Computed values

marcasite-type FeP2 (space group Pnnm), +3% biaxial strain in the (001) plane by DFT (LDA) => volume 12.7 Å³/atom
high quartz (SiO2), -0.75% [1-100] uniaxial strain by DFT (r2SCAN) => electron effective mass m* 0.52 m0 [experimental value: SiO2 (amorphous): electron mass = 0.5 m_e (film, tunnelling effective mass, thermally grown thin oxide, Fowler-Nordheim tunnelling)]
TiTaC2 (space group #123) by PET-MAD-S 1.6 (machine-learned potential) => softest optical mode frequency at q = 0 (negative if unstable) 189.6 cm⁻¹
B1 NaF by DFT-PBE => volume 12.9 Å³/atom [experimental value: volume = 12.44 Å³/atom (303 K, diffraction)]
ZnTe, (110) plane strained biaxially by -3% by DFT-PBE (remark: without LO-TO splitting) => highest optical phonon frequency at Γ 184 cm⁻¹ [experimental value: unstrained ZnTe (zinc blende, F-43m): highest zone-centre phonon = 177 cm⁻¹ (single crystal, 300 K, off-resonance Raman)]
Y2Sc2InN5 (space group C2/m) by SCAN => orientationally averaged effective hole mass (harmonic average) 0.581 m0
Li2NbBiO6 (space group #148), ε = +1.5% along [0001], all other strain components zero by DFT-PBEsol => electron effective mass m* 0.73 m0
Ga3AlAs4 (space group #115) by GFN1-xTB (tight binding) => elastic Debye temperature θD 270.5 K
In2AlP2Sb (space group #44) by PET-MAD-S 1.6 (machine-learned potential) => elastic Debye temperature θD 278.3 K
B20 RhSn, -1% [110] uniaxial strain by PET-MAD-S 1.6 (machine-learned potential) => volume 17.0 Å³/atom [experimental value: unstrained RhSn (P213): volume = 16.92 Å³/atom (diffraction)]
rock-salt SnTe by rSCAN => volume 32.4 Å³/atom [experimental value: volume = 31.11 Å³/atom (diffraction)]
MoReSe4 (space group #187), at a pressure of 1 GPa by PBE+D3(BJ) => lattice parameter a 3.245 Å, unit-cell edge length c 12.53 Å, ρ_calc 8.690 g cm⁻³, average distance from each atom to its closest neighbor 2.524 Å, shortest Se nearest-neighbour distance 2.522 Å, longest Se–X distance (X = first-shell neighbor) 2.526 Å
WP (space group F-43m) by DFT-PBEsol => volume 19.4 Å³/atom [experimental value: WP (Pnma): volume = 14.39 Å³/atom (diffraction)]
BaTiO2S (space group P4/mmm) by DFT-PBEsol => lattice parameter a 4.085 Å, unit-cell edge length c 4.761 Å, ρ_calc 5.211 g cm⁻³, average distance from each atom to its closest neighbor 2.279 Å, shortest O nearest-neighbour distance 2.042 Å, longest O–X distance (X = first-shell neighbor) 2.042 Å
ScBi2FeO6 (space group #146), ε = +1.5% along [0001], all other strain components zero by DFT-PBEsol (remark: not the ground state) => softest optical mode frequency at q = 0 (negative if unstable) 80.90 cm⁻¹
RbNiCl3 (space group #194), (0001) plane strained biaxially by -0.75% by B3LYP => theoretical Eg 4.01 eV